cubic Hf$_{2}$MnIr (Fm$\bar{3}$m) / r2SCAN / mean atomic volume 16 A^3/atom
Cu3Au-type VPt$_{3}$ / r2SCAN / mean atomic volume 15 A^3/atom; vs experiment: volume = 14.59 Å³/atom (diffraction)
monoclinic Cu$_{2}$BeSiSe$_{2}$S$_{2}$ (Pc) / HSE06 / mean atomic volume 18 A^3/atom
trigonal Mg$_{2}$CdF$_{6}$ (P$\bar{3}$1m) / PBEsol / mean atomic volume 12 A^3/atom
tetragonal Sr$_{2}$LaO$_{3}$ (I4/mmm) / r²SCAN+rVV10 / mean atomic volume 17 A^3/atom
cubic Sm$_{3}$BiO$_{6}$ (Ia$\bar{3}$) / HSEsol / mean atomic volume 16 A^3/atom
cubic NaBa$_{2}$AlO$_{4}$ (P2$_{1}$3) / r2SCAN / mean atomic volume 17 A^3/atom
rock-salt TiN (Fm-3m) / PBEsol / mean atomic volume 9 A^3/atom; vs experiment: volume = 9.49 Å³/atom (diffraction)
triclinic CsBa$_{3}$Mg$_{7}$Al$_{9}$N$_{16}$ (P1) / r2SCAN / mean atomic volume 13 A^3/atom
rhombohedral Bi$_{2}$GeS$_{4}$ (R$\bar{3}$m) / r²SCAN+D4 / mean atomic volume 25 A^3/atom
tetragonal Rh$_{2}$TiSn (I4/mmm) / r2SCAN / mean atomic volume 16 A^3/atom
cubic LiScTe$_{2}$ (Fd$\bar{3}$m) / r2SCAN / mean atomic volume 26 A^3/atom
CsPt2Zn3 (Cmcm) / r2SCAN / mean atomic volume 22 A^3/atom
triclinic LiHgZn$_{2}$AlS$_{5}$ (P1) / r²SCAN+rVV10 / mean atomic volume 20 A^3/atom
orthorhombic Al$_{2}$VO$_{5}$ (Cmcm) / r2SCAN / mean atomic volume 10 A^3/atom
triclinic Sc$_{4}$Hf$_{3}$O$_{12}$ (P$\bar{1}$) / PBEsol / mean atomic volume 11 A^3/atom
orthorhombic Y$_{8}$Bi$_{7}$Te$_{9}$ (Pmm2) / r²SCAN+rVV10 / mean atomic volume 29 A^3/atom
Al1 Bi1 Nb6 (Pmma, #51) / r2SCAN / mean atomic volume 20 A^3/atom
monoclinic Ca$_{2}$GdTaO$_{6}$ (P2$_{1}$) / r2SCAN / mean atomic volume 13 A^3/atom
orthorhombic SnB$_{2}$O$_{4}$ (Pbcn) / r2SCAN / mean atomic volume 12 A^3/atom
monoclinic AlSeBr$_{7}$ (Pc) / r²SCAN+rVV10 / mean atomic volume 34 A^3/atom; vs experiment: volume = 34.65 Å³/atom (diffraction)
hexagonal MnO (P6$_{3}$/mmc) / r2SCAN / mean atomic volume 12 A^3/atom; vs experiment: MnO (Fm-3m): volume = 10.96 Å³/atom (diffraction)
tetragonal CaCeV$_{2}$O$_{8}$ (I$\bar{4}$m2) / HSE06 / mean atomic volume 14 A^3/atom
hexagonal Ba$_{2}$Cu$_{3}$Si (P6/mmm) / r2SCAN / mean atomic volume 25 A^3/atom
CuCd2AlTe4 (I-42m) / r2SCAN / mean atomic volume 31 A^3/atom
hexagonal NiMo$_{4}$S$_{8}$ (P6$_{3}$mc) / r2SCAN / mean atomic volume 17 A^3/atom
cubic Y$_{2}$MgAl (Fm$\bar{3}$m) / r2SCAN / mean atomic volume 25 A^3/atom
rhombohedral Sr$_{2}$Ca$_{3}$F$_{10}$ (R$\bar{3}$m) / r2SCAN / mean atomic volume 14 A^3/atom
orthorhombic Ge$_{11}$Si$_{5}$O$_{32}$ (Cmmm) / r2SCAN / mean atomic volume 9 A^3/atom
cubic Fe$_{2}$WAl (Fm$\bar{3}$m) / r2SCAN / mean atomic volume 13 A^3/atom
triclinic Sr$_{7}$Ag$_{24}$BeF$_{48}$ (P1) / r2SCAN / mean atomic volume 15 A^3/atom
tetragonal Pd$_{5}$ZnSe (P4/mmm) / r2SCAN / mean atomic volume 16 A^3/atom